Computed values

| Compound | Space group | Case | Method | Remark | Result | observed |
|---|---|---|---|---|---|---|
| ordered Sn₀.₅Si₀.₁₂₅Ge₀.₃₇₅ | Cm | -3% equibiaxial strain in (001) | GGA-PBEsol | - | theoretical band gap 0.00 eV | - |
| AlGaB2N4 | Amm2 | -2% uniaxial strain along [001] | DFT-LDA | - | mean electron mass 0.68 m_e | - |
| MgInAlO₄ | R3m | ε = +2% along [11̄00], all other strain components zero | PBE+D4 | - | theoretical band gap 2.55 eV | - |
| Ag₃Cu₃SnSb | Pmm2 | at 8 GPa | GGA-PBEsol | - | volume 15.4 Å³/atom | - |
| Gd₂O₃ | P4̄m2 | - | r²SCAN | - | volume 16.3 Å³/atom | Gd2O3 (Ia-3): volume 15.80 Å³/atom (293 K, diffraction) |
| Ni | - | - | r²SCAN | - | elastic Debye temperature 521.2 K | Debye temperature 456 K (calorimetric, specific-heat curve fitting) |
| ordered Hf₀.₆Zr₀.₄O₂ | I4/mmm | - | rSCAN | - | volume 10.7 Å³/atom | - |
| ordered MgS₀.₇₅Te₀.₂₅ | Cm | - | PET-MAD-S 1.6 (machine-learned potential) | - | bulk modulus 51 GPa | - |
| RbAuO₂ | Cmcm | - | GGA-PBEsol | - | density 6.089 g/cm³; mean distance to the nearest neighbour 2.195 Å; lattice constant a 4.715 Å; lattice constant b 12.08 Å; lattice constant c 6.020 Å; mean distance from the Rb site to its 9 nearest neighbours 3.099 Å | density 6.2 g/cm³ (KCuO2 type, X-ray diffraction), a = 4.56, b = 12.3, c = 5.96 Å (on the paper's own axes) |
| TiNb₂N₃ | I4/mmm | - | MACE-MPA-0 (machine-learned potential) | - | volume 10.5 Å³/atom | - |
| ordered AlP₀.₅As₀.₅ | Cm | - | PET-OMat-S (machine-learned potential) | - | shear modulus (Hill average) 42.81 GPa; Young's modulus (Hill average) 107.7 GPa | - |
| ordered PtSi₀.₂₅Ge₀.₇₅ | Pm | +1% equibiaxial strain in (100) | GGA-PBEsol | - | lattice constant a 5.650 Å; lattice constant b 3.717 Å; lattice constant c 6.097 Å; density 13.31 g/cm³; mean distance to the nearest neighbour 2.464 Å; shortest distance from Ge to its first shell of neighbours 2.481 Å | - |
| MnFe₂Ni₃ | Pmmm | +1.5% equibiaxial strain in (100) | GGA-PBEsol | - | net moment 1.44 μB/atom | - |
| rock-salt SnS | Fm3̄m | at the lattice parameters of SnSe | GGA-PBE | - | bulk modulus 34 GPa | unstrained SnS (alpha): bulk modulus 36.6 GPa |
| ordered CdS₀.₅Se₀.₂₅Te₀.₂₅ | Cm | +1.5% uniaxial strain parallel to [010] | GGA-PBEsol | - | longest distance from Cd to its first shell of neighbours 2.771 Å; mean transverse strain -0.555 % | - |
| ordered Sc₀.₅In₀.₅N | P3m1 | at the lattice parameters of ScGaN₂ | GGA-PBE | - | static permittivity 11.2 | - |
| BiSbSTe₂ | Cm | +1.6% equibiaxial strain in (100) | HSE06@PBE | - | theoretical band gap 0.23 eV | - |
| Ba2AgSb | Fm-3m | +3% biaxial strain in the (001) plane | PBE+D3 | doubtful | volume 35.1 Å³/atom | - |
| Mo2Se3Te | P3m1 | -1.5% biaxial strain in the (0001) plane | HSE06@PBE | - | theoretical smallest direct gap 1.705 eV | Mo2Se3Te (alloy, P63/mmc): optical gap 1.42 eV (1 layer, photoluminescence peak) |
| LuNi5 | P6/mmm | - | revTPSS | - | net moment 0.27 μB/atom | - |
| ordered BaZr₀.₅Ti₀.₅O₃ | P4/mmm | - | GGA-PBEsol | doubtful | hole mass (harmonic mean over directions) 1.282 m_e | - |
| GeSi₂ | C2/m | +3.6% uniaxial strain parallel to [100] | DFT-LDA | without LO-TO splitting | top optical phonon 486 cm-1 | - |
| zinc-blende ZnS | F-43m | -1.2% biaxial strain in the (001) plane | revPBE | - | theoretical smallest direct gap 2.154 eV | unstrained ZnS (β, F-43m): band gap 3.54 eV (300 K) |
| BaCa₂Ti₃O₉ | Cmmm | +1.5% equibiaxial strain in (100) | rigid-ion Morse (force field) | - | energy relative to the unstrained cell 5.699 meV/atom; mean in-plane stress, positive in tension 5.023 GPa | - |